Simulation summary

When rhombohedral TiScAl₂O₆ in R3 is calculated with HSEsol, the largest spin moment on one atom is 0.685 μB. We ran DFT-PBEsol on tetragonal ordered Hf₀.₂₅Zr₀.₇₅O₂ in P-4m2 ((001) biaxial strain, ε = -0.75%) and found that its lattice constant a is 3.553 Å, its lattice constant c is 10.37 Å, its density is 7.358 g/cm³, its mean distance to the nearest neighbour is 2.065 Å, its shortest distance from O to its first shell of neighbours is 2.060 Å and its longest distance from O to its first shell of neighbours is 2.067 Å. We ran PBE+D3(BJ) on monoclinic Sn₅MgO₆ in Pm and found that its calculated band gap is 0.60 eV. When In2PAs in P-4m2 (+1.5% uniaxial strain along [001]) is calculated with DFT-r2SCAN, the volume is 27.2 Å³ per atom. When monoclinic ordered Hf₀.₅Zr₀.₅O₂ in Pc (+1% [001] uniaxial strain) is calculated with DFT-PBE, the calculated band gap is 3.92 eV. Measurements on unstrained RbLaS2 (R-3m) find a volume of 30.54 Å³/atom (293 K, diffraction). When rhombohedral RbLaS₂ in R-3m ((0001) biaxial strain, ε = +1%) is calculated with DFT-PBE, the volume is 31.5 Å³ per atom. We ran MACE-MPA-0 (machine-learned potential) on Zr2NbAl9 in C2/m and found that its bulk modulus is 124 GPa. Experimentally, AgAuS (petrovskaite) has a density of 9.44 g/cm³ (X-ray density). We ran DFT (LDA) on AgAuS in Cmcm and found that its density is 9.874 g/cm³, its mean distance to the nearest neighbour is 2.382 Å, its lattice constant a is 4.458 Å, its lattice constant b is 6.997 Å, its lattice constant c is 7.266 Å and its mean distance from the Au site to its 3 nearest neighbours is 2.478 Å. When Mg2Cd4S3Se3 in P3m1 is calculated with DFT-r2SCAN, the mean electron effective mass is 0.18 electron masses. When pyrochlore lutetium titanate in Fd-3m is calculated with DFT-PBE (remark: doubtful: it includes the strain energy of another functional's geometry), the formation energy is -3.28 eV per atom. When hexagonal La₅Pb₃Cl in P6₃/mcm is calculated with DFT (LDA) (remark: doubtful: it includes the strain energy of another functional's geometry), the formation energy is -1.05 eV per atom. When monoclinic Fe₂GaSb in P2₁ is calculated with SevenNet-0 (machine-learned potential) (remark: without LO-TO splitting), the highest zone-center phonon frequency is 249 cm⁻¹.